Calculated properties

According to PBE, Ag2ScAlO4 [C2/c] has a volume of 13 Å³ per atom.

At the r2SCAN+rVV10 level, BiGeO6Ta [P-1] shows a volume of 12 Å³ per atom.

According to PBE, Ba2BeP2 [Ibam] has a volume of 27 Å³ per atom.

At the PBE level, beta-CoGa shows a volume of 12 Å³ per atom. As measured, it has a volume of 11.98 Å³/atom (diffraction).

According to r²SCAN, Ga5P6H3 [P1] has a volume of 18 Å³ per atom.

At the r²SCAN level, Fe2NNi [C222_1] shows a volume of 10 Å³ per atom.

At the r2SCAN+U level, KNi4F12 [R-3] shows a volume of 12 Å³ per atom.

According to r²SCAN, CClEuO2 [C2/m] has a volume of 16 Å³ per atom.

At the r²SCAN level, As3KZn4 [P4/mmm] shows a volume of 22 Å³ per atom.

According to r²SCAN, AgNaSe [P4_2/mmc] has a volume of 23 Å³ per atom.

According to r2SCAN+rVV10, F3Mn3O3V [R3] has a volume of 12 Å³ per atom.

At the PBE level, B2CrSi2 [Pnnm] shows a volume of 11 Å³ per atom.

According to PBEsol, C4V4Zr [I4/m] has a volume of 10 Å³ per atom.

According to PBE0, F4LiLu [I4_1/a] has a volume of 12 Å³ per atom.

At the HSE06 level, Cs2NaAlBr6 [Fm-3m] shows a volume of 33 Å³ per atom.

At the r²SCAN level, As3CaLi3Sr2 [P-6m2] shows a volume of 23 Å³ per atom.

According to r²SCAN, AcK3O3 [Pm-3m] has a volume of 21 Å³ per atom.

At the PBE level, PbFCl-type FLaSe [P4/nmm] shows a volume of 21 Å³ per atom.

According to r2SCAN+U, Na2RuVO6 [P1] has a volume of 11 Å³ per atom.

According to PBE, DyIr2B2 [Fddd] has a volume of 15 Å³ per atom.

According to r²SCAN, AsLiMo3S5 [Cm] has a volume of 20 Å³ per atom.

According to r2SCAN+U+rVV10, I6In2MnV [P2_1/c] has a volume of 34 Å³ per atom.

According to r²SCAN, Ti2Tl2C [P63/mmc] has a volume of 18 Å³ per atom.

At the r2SCAN+rVV10 level, H2Se4TaV [P-6m2] shows a volume of 16 Å³ per atom.